Computed values

lithium hexafluorotitanate in P4_2/mnm was studied in r²SCAN, where its volume equals 10.5 Å^3/atom. Measurements on it find a volume of 10.64 Å³/atom (diffraction). Within r²SCAN+rVV10, Ba2(OH)4·3H2O in Pm is found to have a volume of 9.8 Å^3/atom. Within r²SCAN, InAu2 in Pnma is found to have a volume of 19.5 Å^3/atom. Within r²SCAN, La2YbO4 in Fd-3m is found to have a volume of 18.4 Å^3/atom. Within r²SCAN+U, WVKBr6 in P3 is found to have a volume of 34.2 Å^3/atom. TiBa4P4 in P-43n was studied in r²SCAN, where its volume equals 32.2 Å^3/atom. In the lab, it shows a volume of 31.70 Å³/atom (diffraction). CuNpO4 in P21/c was studied in r²SCAN, where its volume equals 12.8 Å^3/atom. Within r²SCAN+rVV10, Li3B2Cl9 in P-1 is found to have a volume of 21.4 Å^3/atom. HfMnB4 in Pbam was studied in r²SCAN, where its volume equals 8.8 Å^3/atom. Within r²SCAN, RuW2VP4 in Pc (NSP calculation) is found to have a volume of 13.9 Å^3/atom. chromium tetraboride in Immm was studied in r²SCAN, where its volume equals 7.4 Å^3/atom. Measurements on it find a volume of 7.48 Å³/atom (293 K, diffraction). Within r²SCAN, Ir3Si in P4/mbm is found to have a volume of 13.7 Å^3/atom. Within r²SCAN, TlLiRb2F6 in Fm-3m is found to have a volume of 15.3 Å^3/atom. Within r²SCAN, PdBa9 in Immm is found to have a volume of 59.5 Å^3/atom. C4H6S4 in P-1 was studied in r²SCAN+rVV10, where its volume equals 12.8 Å^3/atom. BiHg2Eu in Fm-3m was studied in r²SCAN+rVV10, where its volume equals 27.2 Å^3/atom.